Computed values

Q: What does DFT (PBE) give for cubic PtInAl (F-43m)?
A: The cell volume per atom is 20.2 Å^3/atom.

Q: What does r2SCAN+rVV10 give for trigonal SnSi2 (P3m1)?
A: The cell volume per atom is 24.6 Å^3/atom.

Task: estimate the DFT-LDA result for trigonal Ni2GaAl2 (P3m1).
Answer: cell volume per atom 13.0 Å^3/atom

Task: estimate the DFT (PBE) result for rhombohedral CsKZnS2O6 (R3m).
Answer: cell volume per atom 16.7 Å^3/atom

Q: What does DFT-LDA give for orthorhombic ordered Cs0.75K0.25AgO (Imm2)?
A: The cell volume per atom is 24.2 Å^3/atom.

Q: What does PET-OMat-S (machine-learned potential) give for Ga4SbAs3 (P-43m)?
A: The cell volume per atom is 25.4 Å^3/atom.

Task: estimate the DFT (r2SCAN) result for bcc In.
Answer: cell volume per atom 26.6 Å^3/atom
Experimentally, In (I4/mmm) has a volume of 26.14 Å³/atom (diffraction).

Task: estimate the DFT (r2SCAN) result for rhombohedral Si3C (R3m).
Answer: cell volume per atom 14.7 Å^3/atom

Task: estimate the DFT (PBEsol) result for monoclinic ordered Zr0.5Ti1.5SO3 (C2/m).
Answer: cell volume per atom 12.7 Å^3/atom

Q: What does PET-MAD-S 1.6+D3(BJ) (machine-learned potential) give for Hf4PtS8Se2 (Cm)?
A: The cell volume per atom is 22.4 Å^3/atom.

Q: What does DFT (PBEsol) give for trigonal HfWN2 (P-3m1)?
A: The cell volume per atom is 10.7 Å^3/atom.

Task: estimate the rigid-ion Morse (force field) result for lime (CaO).
Answer: cell volume per atom 13.6 Å^3/atom
Measurements on CaO (Fm-3m) find a volume of 13.91 Å³/atom (diffraction).